Simulation summary

According to PBEsol, B1 SrS has an a-axis length of 5.977 Å, a ρ_calc of 3.724 g cm⁻³, an average nearest-neighbor distance ⟨dNN⟩ of 2.988 Å and a mean interatomic distance between sulfur and its 6 nearest neighbouring atoms of 2.988 Å. Measurements on it find a = 6.02 Å (cubic) and a density of 3.7 g/cm³ (NaCl type). According to rev-vdW-DF2, Fe substituting for Cu in CuSe2O5 (P-1) (1 in 4) has an a-axis length of 4.876 Å, a unit cell dimension b of 6.564 Å, a lattice parameter c of 8.026 Å, an average nearest-neighbor distance at the 4-coordinate dopant site of 1.984 Å and a relative change in volume per atom of -0.703 %. At the PBEsol level, Sn replacing Bi (site 1 of 2) in Rh₃Bi₂S₂ (rhodium bismuth sulfide) (#12) (x_Sn = 25%) shows an a-axis length of 11.24 Å, a unit cell dimension b of 8.244 Å, an average nearest-neighbor distance at the 6-coordinate dopant site of 2.812 Å and a relative change in volume per atom of -1.314 %. According to PBE, Cd replacing Al (site 3 of 3) in InAlN₂ (indium aluminum nitride) (#8) (x_Cd = 16.7%) has an a-axis length of 11.15 Å, a unit cell dimension b of 3.369 Å, a lattice parameter c of 9.560 Å, an average nearest-neighbor distance at the 4-coordinate dopant site of 2.249 Å and a relative change in volume per atom of 3.583 %. According to PBEsol, Pd replacing Co (site 3 of 4) in Fe-Co compound Fe₃Co₄ (#107) (x_Pd = 12.5%) has an a-axis length of 2.780 Å, a lattice parameter c of 20.32 Å, an average nearest-neighbor distance at the 8-coordinate dopant site of 2.518 Å and a relative change in volume per atom of 3.451 %. At the PBE level, TiO₂ (titanium oxide) (#62) shows an a-axis length of 5.981 Å, a unit cell dimension b of 3.773 Å and a lattice parameter c of 9.064 Å. At the PBE level, CdBiS₂Br (#12) shows an a-axis length of 13.25 Å, a unit cell dimension b of 4.064 Å, a lattice parameter c of 9.672 Å, a ρ_calc of 5.938 g cm⁻³, an average nearest-neighbor distance ⟨dNN⟩ of 2.659 Å and a ∠(a, c) of the conventional cell of 91.81 degrees. In the lab, it shows a = 12.977 Å (293.15 K, X-ray diffraction, on the paper's own axes). According to LDA, the Li-Ag compound LiAg₇ (#225) has an a-axis length of 7.958 Å. At the PBE+D3(BJ) level, TiSnSe₄ (titanium tin selenide) (#11) shows an a-axis length of 8.637 Å, a unit cell dimension b of 3.689 Å, a lattice parameter c of 8.869 Å and a ∠(a, c) of the conventional cell of 94.54 degrees. At the PBEsol level, SrNbO₃ (strontium niobium oxide) (#166) shows an a-axis length of 5.682 Å, a lattice parameter c of 6.962 Å, a ρ_calc of 5.848 g cm⁻³, an average nearest-neighbor distance ⟨dNN⟩ of 2.176 Å and a mean interatomic distance between strontium and its 12 nearest neighbouring atoms of 2.841 Å. At the PBE level, As replacing Se (next to 4 Zn) in ZnCdSe₂ (zinc cadmium selenide) (#156) (x_As = 25%) shows an a-axis length of 4.169 Å, a lattice parameter c of 14.12 Å, an average nearest-neighbor distance at the 4-coordinate dopant site of 2.526 Å and a relative change in volume per atom of -0.389 %. According to r²SCAN, Zn substituting for Al (site 1 of 2) in C14 ZrAl2 (P63/mmc) (1 in 24) has an a-axis length of 5.269 Å, a lattice parameter c of 8.739 Å, an average nearest-neighbor distance at the 6-coordinate dopant site of 2.609 Å and a relative change in volume per atom of -0.304 %. At the PBE+D3(BJ) level, In2Ga2Se3Te (P1) (under +1% of biaxial strain in the (100) plane (on the ordered crystal's own axes)) shows an a-axis length of 4.029 Å, a unit cell dimension b of 6.995 Å and a lattice parameter c of 8.433 Å. At the r²SCAN level, Fe substituting for Ti in Li2TiF6 (P42/mnm) (1 in 4) shows an a-axis length of 4.633 Å, a lattice parameter c of 8.809 Å, an average nearest-neighbor distance at the 6-coordinate dopant site of 1.837 Å and a relative change in volume per atom of -0.338 %. According to PBEsol, BaAg2S2 (C2/m) (under -3% of biaxial strain in the (10-10) plane) has an a-axis length of 7.662 Å, a unit cell dimension b of 4.185 Å and a lattice parameter c of 6.933 Å. According to PBEsol, Si replacing Ga in Ga₂AlSb₃ (gallium aluminum antimonide) (#119) (-1% (001) epitaxial strain, dopant fraction 1/10) has an a-axis length of 4.300 Å, a lattice parameter c of 18.65 Å, an average nearest-neighbor distance at the 4-coordinate dopant site of 2.621 Å and a relative change in volume per atom of 0.661 %. At the PBE+D3(BJ) level, NbSn₂S₄Se₂ (#8) shows an a-axis length of 19.59 Å, a unit cell dimension b of 3.608 Å, a lattice parameter c of 5.805 Å, a ρ_calc of 4.990 g cm⁻³, an average nearest-neighbor distance ⟨dNN⟩ of 2.534 Å and a ∠(a, c) of the conventional cell of 91.06 degrees. At the PBEsol level, N substituting for B in LaB6 (Pm-3m) (1 in 24) shows an a-axis length of 4.114 Å, an average nearest-neighbor distance at the 5-coordinate dopant site of 1.694 Å and a relative change in volume per atom of -1.266 %. At the LDA level, Si replacing In in Sc₂InN₃ (scandium indium nitride) (#164) (+3% equibiaxial strain in (0001) ∥ cubic {111}, replacing 1 in every 4) shows an a-axis length of 3.287 Å, a lattice parameter c of 7.441 Å, an average nearest-neighbor distance at the 6-coordinate dopant site of 2.059 Å and a relative change in volume per atom of -1.667 %. At the PBE level, PtPd2NiSi4 (Pm) shows an a-axis length of 5.519 Å, a unit cell dimension b of 3.506 Å and a lattice parameter c of 5.980 Å. At the PBE level, Br replacing S in galena (PbS) (#225) (sublattice concentration 1/16) shows an a-axis length of 6.039 Å, an average nearest-neighbor distance at the 6-coordinate dopant site of 3.181 Å and a relative change in volume per atom of 1.506 %. At the PBE level, the La-Ni compound La₇Ni₃ (#186) shows an a-axis length of 10.11 Å and a lattice parameter c of 6.486 Å. As measured, La7Ni3 (P63mc) has a = 10.14, c = 6.475 Å (diffraction). According to PBE, Cd replacing In (3-fold site) in In₂NAs (#160) (ε_biaxial = -2%, strain plane (0001) in the ordered-cell basis, Cd doping level 12.5%) has an a-axis length of 3.847 Å, a lattice parameter c of 20.38 Å, an average nearest-neighbor distance at the 3-coordinate dopant site of 2.361 Å and a relative change in volume per atom of 0.527 %. At the PBE+D3(BJ) level, Pt₃Se₄Te₂ (#156) shows an a-axis length of 3.876 Å, a lattice parameter c of 14.60 Å, a ρ_calc of 10.11 g cm⁻³, an average nearest-neighbor distance ⟨dNN⟩ of 2.582 Å and an average layer spacing d_avg of 14.60 Å. According to PBEsol, Sr replacing Sc (site 2 of 2) in Sc₃Al₂N₅ (scandium aluminum nitride) (#12) (sublattice concentration 1/9) has an a-axis length of 10.23 Å, a unit cell dimension b of 3.074 Å, a lattice parameter c of 7.578 Å, an average nearest-neighbor distance at the 6-coordinate dopant site of 2.381 Å and a relative change in volume per atom of 3.839 %. At the PBEsol level, C replacing N (next to 3 In and 3 Sc) in YSc₂InN₄ (yttrium scandium indium nitride) (#166) (x_C = 6.25%) shows an a-axis length of 3.286 Å, a lattice parameter c of 31.73 Å, an average nearest-neighbor distance at the 6-coordinate dopant site of 2.289 Å and a relative change in volume per atom of 0.701 %. At the PBE level, Cd₂P₃Cl (#15) shows an a-axis length of 8.104 Å, a unit cell dimension b of 9.141 Å, a lattice parameter c of 7.657 Å, a ρ_calc of 4.206 g cm⁻³, an average nearest-neighbor distance ⟨dNN⟩ of 2.412 Å and a ∠(a, c) of the conventional cell of 100.5 degrees. Experiment gives it a = 7.969, b = 8.984, c = 7.554 Å (on the paper's own axes). At the PBEsol level, Sn₃N₄ (tin nitride) (#159) shows an a-axis length of 9.104 Å and a lattice parameter c of 6.588 Å. According to PBEsol, Y₆Sc₆In₃SiN₁₄ (#8) has an a-axis length of 5.825 Å, a unit cell dimension b of 10.09 Å and a lattice parameter c of 13.64 Å. At the r²SCAN level, Ga₂AlP₃ (gallium aluminum phosphide) (#8) shows an a-axis length of 6.685 Å, a unit cell dimension b of 11.58 Å and a lattice parameter c of 3.862 Å. According to PBEsol, V substituting for Ta in ZrTiTaN3 (P3m1) (1 in 4) has an a-axis length of 3.079 Å, a lattice parameter c of 7.569 Å, an average nearest-neighbor distance at the 6-coordinate dopant site of 2.146 Å and a relative change in volume per atom of -1.344 %. At the PBEsol level, Na4SnO4 (P-1) shows an a-axis length of 5.875 Å, a unit cell dimension b of 5.887 Å and a lattice parameter c of 8.847 Å.